We ran HSE06 on AlCuMg4 (I422) and found that its density of states within about 0.4 eV of the Fermi energy is 0.324 states/eV per atom and its highest phonon frequency at q = 0 for the cell used in the calculation is 309.6 cm-1.
We ran PBEsol on AgAl2CuSe2Te2 (P1) and found that its polycrystalline longitudinal sound velocity is 4.133 km s⁻¹, its polycrystalline shear wave velocity is 2.061 km s⁻¹ and its Debye temperature (elastic) is 234.5 K.
We ran DD-RSH-CAM on AuCsMgSe2 (P2/c) and found that its calculated direct gap Eg,dir is 3.999 eV.
When Ag2HgSnSe4 (Pmn21) is measured, the volume is 27.13 Å³/atom (diffraction). We ran PBEsol on Ag2HgSnSe4 (I-42m) and found that its V/N is 27 Å^3/atom.